Calculated properties

When monoclinic Pb5Se3Te2(100) in C2/m (thickness t = 6.5 Å) is calculated with PW91 (remark: doubtful: it includes the strain energy of another functional's geometry), the surface energy is 0.39 J/m2. We ran PBEsol on beta-silicon nitride(0001) (thickness t = 5.8 Å) and found that its electron affinity is 3.94 eV. Experimentally, Si3N4 (amorphous) has an electron affinity of 2.1 eV. When trigonal Ge7KNa(11-20) in P3m1 (thickness t = 12.6 Å) is calculated with r2SCAN (remark: doubtful: it includes the strain energy of another functional's geometry), the surface energy is 0.20 J/m2. We ran PBE+D3 on a substitutional Al impurity at the Hg site (Al_{Hg}) in rhombohedral CdHgTe2 in R3m (sublattice concentration 1/7) (remark: doubtful) and found that its substitution energy is -0.45 eV. When the (11-20) surface of SrCaSTe in R3m (8.8 Å film) is calculated with PBE, the electron affinity is 2.37 eV. When trigonal MnSb2Si in P3m1 is calculated with PET-OMat-S (machine-learned potential), the elastic constant C44 is 4.37 GPa. We ran PBE on rhombohedral C3Ge2Si4Sn(11-20) in R3m (thickness t = 3.5 Å) and found that its ionization potential is 4.63 eV. When the (001) surface of MnWO4 in P2/c (10.0 Å film) is calculated with SCAN, the magnetic moment is 0.83 μB/atom. We ran LDA on the (10-10) surface of NiZnSn2 in P-3m1 (3.7 Å film) and found that its surface energy is 0.97 J/m2. When a substitutional Ta impurity at the Hf site (Ta_{Hf}) in orthorhombic perovskite strontium hafnate in Pnma (12.5% Ta substitution) is calculated with r2SCAN, the lattice constant a is 5.775 Å, the lattice constant b is 8.163 Å, the lattice constant c is 5.760 Å, the mean distance from the doped site to its 6 nearest neighbours is 2.030 Å and the change in volume per atom is -0.548 %. We ran LDA on a neutral vacancy on the Al sublattice (V_{Al}) in S-Al2CuMg (32-atom cell, μi = μi(pure element)) (remark: doubtful: it includes the strain energy of another functional's geometry) and found that its formation energy is 1.81 eV. When orthorhombic BiFeI in Pmn21 is calculated with PBE, the magnetic moment is 0.73 μB/atom. When Cu2GaBSe4 in I-4 is calculated with LDA (remark: doubtful: it includes the strain energy of another functional's geometry), the formation energy is -0.28 eV/atom. When orthorhombic NiTh in Pnma is calculated with r2SCAN, the lattice constant a is 14.15 Å, the lattice constant b is 4.234 Å, the lattice constant c is 5.754 Å, the density is 11.20 g/cm³, the mean distance to the nearest neighbour is 2.817 Å and the shortest distance between two atoms is 2.760 Å. Experimentally, it has a = 14.15, b = 4.31, c = 5.73 Å (diffraction, on the paper's own axes). When rhombohedral CdSeTeZn(11-20) in R3m (thickness t = 6.6 Å) is calculated with HSE06@PBE, the electron affinity is 3.72 eV. We ran r2SCAN+rVV10 on a substitutional Zr impurity at the In site (Zr_{In}) in tetragonal AlInN2 in I-42d (sublattice concentration 1/8) (remark: doubtful: it includes the strain energy of another functional's geometry) and found that its substitution energy is -1.91 eV. When the (100) surface of umangite (Cu3Se2) (thickness t = 6.2 Å) is calculated with r2SCAN, the work function is 5.54 eV. When the (110) surface of B2 TiRu in Pm-3m (10.8 Å film) is calculated with PBEsol, the surface energy is 2.83 J/m2. When the (11-20) surface of NiGe in R-3m (5.6 Å film) is calculated with PBEsol, the work function is 4.58 eV. We ran r2SCAN on hexagonal ReSiTi(10-10) in P-62m (thickness t = 7.8 Å) and found that its work function is 4.57 eV. When a neutral S-on-Te antisite (S_{Te}) (site 3 of 3) in trigonal Ga4STe3 in P3m1 (referenced to the elemental phases, 32 atoms per supercell, biaxial ε∥ = -2% in (0001)) is calculated with r2SCAN (remark: doubtful: it includes the strain energy of another functional's geometry), the formation energy is -0.86 eV. When a substitutional Ge impurity at the N site (Ge_{N}) in nitratine (sodium nitrate) in R-3c (12.5% Ge substitution) is calculated with PBEsol, the lattice constant a is 5.179 Å, the lattice constant c is 16.76 Å, the mean distance from the doped site to its 3 nearest neighbours is 1.695 Å and the change in volume per atom is 3.702 %. When a substitutional S impurity at the N site (S_{N}) (next to 3 V and 3 Zr) in trigonal CN2V2Zr in P3m1 (25% S substitution) is calculated with PBE, the density of states within about 0.4 eV of the Fermi level is 0.654 states/eV per atom. We ran r2SCAN on a neutral vacancy on the O sublattice (V_{O}) in tetragonal HZO in I41/a (simulation box of 24 atoms) and found that its largest shift of a host atom is 0.235 Å. We ran LDA on a substitutional Al impurity at the Si site (Al_{Si}) (site 2 of 4) in trigonal SiSn in P3m1 (6.25% Al substitution) (remark: doubtful) and found that its density of states within about 0.4 eV of the Fermi level is 0.127 states/eV per atom. We ran r2SCAN+D3(BJ) on a neutral Si-on-Ge antisite (Si_{Ge}) in tetragonal As4GeSiZn2 in I-4 (simulation box of 40 atoms) and found that its computed widest gap near the Fermi level is 1.124 eV and its computed gap between filled and empty levels is 1.124 eV. We ran r2SCAN on WHf3O8 in C222 (remark: doubtful: it includes the strain energy of another functional's geometry) and found that its formation energy is -3.25 eV/atom. When the (11-20) surface of Mn2SSe in P3m1 (6.0 Å film) is calculated with PBEsol (remark: not the ground state; doubtful), the density of states within about 0.2 eV of the Fermi level is 0.340 states/eV per atom and the spin polarisation near the Fermi level is 54.52 %. When neutral interstitial C (C_{i}) in monoclinic CHf3N2 in P21/m (simulation box of 24 atoms) is calculated with r2SCAN, the largest shift of a host atom is 1.296 Å. When hexagonal FeNi(11-20) in P-6m2 (thickness t = 4.9 Å) is calculated with PBEsol, the density of states within about 0.2 eV of the Fermi level is 0.995 states/eV per atom, the spin polarisation near the Fermi level is -67.49 % and the largest spin moment on one atom is 2.933 μB. When a sheet of monoclinic Ga3InSe4 in P21/m (layer count 1) is calculated with r2SCAN+D3(BJ) (remark: doubtful), the electron affinity is 3.76 eV. When the (001) surface of Cr2TiS4 in C2/m (15.8 Å film) is calculated with MACE-MPA-0 (machine-learned potential), the surface energy is 0.29 J/m2.